Simulation summary

crystal & space group & case & functional & remark & result & observed \\
\hline
SrCd2 & Imma & - & SOGGA & - & mean atomic volume 27.6 Å³/atom & volume 28.46 Å³/atom (diffraction) \\
Ir2InO6 & P-31m & neutral In self-interstitial (In_{i}), 27-atom cell & r2SCAN & - & greatest distance moved by any host atom 2.073 Å & - \\
InGa3N2Sb2 & R3m & (11-20) surface, 5.7 Å film & r2SCAN & - & electron affinity (EA) 4.57 eV & - \\
TaNb2CN2 & P-6m2 & - & PBEsol & - & DOS near E_F (about ±0.4 eV) 0.338 states/eV per atom & - \\
CsRbOsO4 & I-4 & - & PBEsol & - & elastic modulus C33 18.75 GPa; elastic modulus C44 2.10 GPa; Hill-averaged Poisson ratio 0.399; longitudinal sound speed in the polycrystalline material 2.155 km/s; transverse sound velocity v_t of the polycrystalline aggregate 0.885 km/s; elastic-constant Debye temperature T_D 100.2 K & - \\
Ga2V2O7 & C2/m & (110) surface, 14.6 Å film & PBEsol & - & surface energy 0.90 J/m^2 & - \\
Sc4RhPd2Ga & R-3m & - & MACE-MPA-0 (machine-learned potential) & - & bulk modulus B_0 96 GPa & - \\
gamma-TiAl & P4/mmm & Y substituting for Ti, 1 in 16 & r2SCAN & - & substitution energy 1.09 eV & - \\
YSc2In3N6 & Pmm2 & C substitutional on N (C_{N}) (site 3 of 6), 1 in 12 & LDA & doubtful: the moment doesn't fit the electron count, so bands are partly filled on this k-mesh & net spin magnetisation per cell 0.501 Bohr magnetons; maximum site-projected spin moment 0.173 Bohr magnetons & - \\
Fe3CoNi & - & (11-20) slab, about 7 Å thick, with Ru for the outermost Fe & HSE06 & - & magnetic moment per atom 2.13 μB/atom & - \\
Hf4Te7S & P3m1 & - & r²SCAN+D3(BJ) & - & theoretical E_g 0.00 eV & - \\
ordered In0.25Ga0.75As & Pm & Te substitutional on As (Te_{As}) (site 3 of 4), 1 in 16 & HSE06 & doubtful & substitution energy 1.11 eV & - \\
nickel tetrafluoride & P-1 & O substitutional on F (O_{F}) (3-fold site), 1 in 28 & r²SCAN+rVV10 & - & length of lattice vector a 3.044 Å; b-axis lattice constant 3.046 Å; lattice constant c 7.701 Å; average distance from the dopant site to its 3 nearest neighbors 1.867 Å; change in average atomic volume -0.366 % & - \\
PbCdSn2Se4 & C2/m & - & PET-MAD-S 1.6 (machine-learned potential) & - & Voigt–Reuss–Hill shear modulus 21.41 GPa; E_Hill 55.61 GPa; Hill-averaged Poisson ratio 0.299; longitudinal sound speed in the polycrystalline material 3.329 km/s; transverse sound velocity v_t of the polycrystalline aggregate 1.783 km/s; elastic-constant Debye temperature T_D 197.8 K & - \\
Mn3Al3Si2Ge & Fmm2 & - & LDA & - & theoretical E_g 0.38 eV & - \\
SnPb2CdTe4 & P2/m & - & LDA & doubtful: it includes the strain energy of another functional's geometry & energy of mixing ΔE_mix (reference states: Pb3CdTe4 and Sn3CdTe4, both in space group Cmmm) -3.501 meV per atom & - \\
SiGe & R3 & neutral Ge-on-Si antisite (next to 2 Ge and 2 Si), 32-atom cell, Ge-rich & r2SCAN & - & energy of formation 0.36 eV & - \\
V5Ni(010) & Cmmm & 12.0 Å film & r2SCAN & - & WF 4.71 eV & - \\
Pd3Te2 & Cmcm & Cd substitutional on Pd (Cd_{Pd}) (9-fold site), 8.33% Cd & PBEsol & - & DOS near E_F (about ±0.4 eV) 0.475 states/eV per atom & - \\
CaCo2SiGe & I4mm & - & HSE12s & - & DOS near E_F (about ±0.4 eV) 0.218 states/eV per atom & - \\
ordered Ta0.5Nb1.5C & Pmn2_1 & - & r²SCAN+SOC & - & theoretical E_g 0.00 eV & - \\
Ir3RhIn4 & I4/mmm & (100) surface, 11.4 Å film & PBEsol & - & surface energy 1.20 J/m^2 & - \\
Mg4AlSn(101) & P4/mmm & 11.6 Å film & vdW-DF-C09 & doubtful & DOS near E_F (about ±0.2 eV) 0.447 states/eV per atom & - \\
LiHFeAsO5 & P-1 & - & TASK & not the ground state & maximum site-projected spin moment 4.325 Bohr magnetons & - \\